Calculated properties

According to CHGNet 0.3.0 (machine-learned potential), stannite-type copper zinc tin sulfide has a volume of 20.4 Å³/atom. When Cu2ZnSnS4 (I-4) is measured, the volume is 20.02 Å³/atom (293 K, diffraction).
At the WC level, Au (gold) shows an elastic constant C44 of 34.78 GPa, a Poisson's ratio (Hill average) of 0.435, a longitudinal speed of sound in a polycrystal of 3.273 km/s, a transverse speed of sound in a polycrystal of 1.110 km/s and an elastic Debye temperature of 145.8 K. Measurements on Au (Fm-3m) find a C44 of 42 GPa (fcc), a Poisson's ratio of 0.44 (polycrystal, 295 K), a longitudinal speed of sound of 3240 m/s (293 K, hard-drawn), a transverse speed of sound of 1.2 km/s (293 K, hard-drawn) and a Debye temperature of 165 K (compiled low-temperature limit).
At the PBE+U level, Ni2BiVO6 in Cmcm shows a largest spin moment on one atom of 1.780 μB.
At the AM05 level, ScTaO4 in I-4m2 (-1.5% uniaxial strain along [100]) shows a volume of 13.1 Å³/atom.
According to PBE+U, BaNi2Mn2O8 in R-3 has a lattice constant a of 5.030 Å and a lattice constant c of 22.69 Å.
At the PBE0@PBE level, a sheet of CaBr2 shows an ionization energy of 8.89 eV.
At the B3LYP level, WSSe in P-3m1 shows a calculated band gap of 1.71 eV. Measurements on WSSe (P3m1) find an optical gap of 1.84 eV (film, 1 layer, photoluminescence band centre).
According to LDA, rock-salt niobium(IV) carbide in Fm-3m has a volume of 10.8 Å³/atom. In experiments on it, the volume is 11.16 Å³/atom (diffraction).
According to MACE-MPA-0 (machine-learned potential), ZrTa2B3 in P-3m1 has an elastic constant C44 of 180.5 GPa.
At the PET-OMAD-S (machine-learned potential) level, InGaO3 in Cm (-3% biaxial strain in the (100) plane) shows a volume of 11.9 Å³/atom. When unstrained InGaO3 (P63/mmc) is measured, the volume is 11.42 Å³/atom (diffraction).
According to PBE+D3, a 2D slab of Sb2Br2ClI3 has a formation energy of -0.68 eV/atom.
According to PBE, SnGeSi4N8 in Pm (under uniaxial strain of -1.2% in the [100] direction) has a lattice constant a of 7.791 Å, a lattice constant b of 3.040 Å, a lattice constant c of 7.968 Å, a density of 4.175 g/cm³, a mean distance to the nearest neighbour of 1.769 Å and a shortest distance from Sn to its first shell of neighbours of 1.958 Å.
At the LDA level, a 2D slab of WTiSe3Te (remark: doubtful) shows a work function of 5.69 eV.
According to r²SCAN+D3(BJ), GeHg2SnO5 in P3m1 (at 4.5 GPa) has a volume of 13.4 Å³/atom.
According to PBE0@PBE, LiInO2 (lithium indate) in R-3m has a calculated band gap of 4.60 eV. In experiments on LiInO2 (tetragonal, I41/amd), the band gap is 4.0 eV (powder, UV-vis diffuse reflectance).
According to PBEsol, ScInO3 in C2/m (in the GaInO3 lattice) has a mean electron effective mass of 0.44 m_e.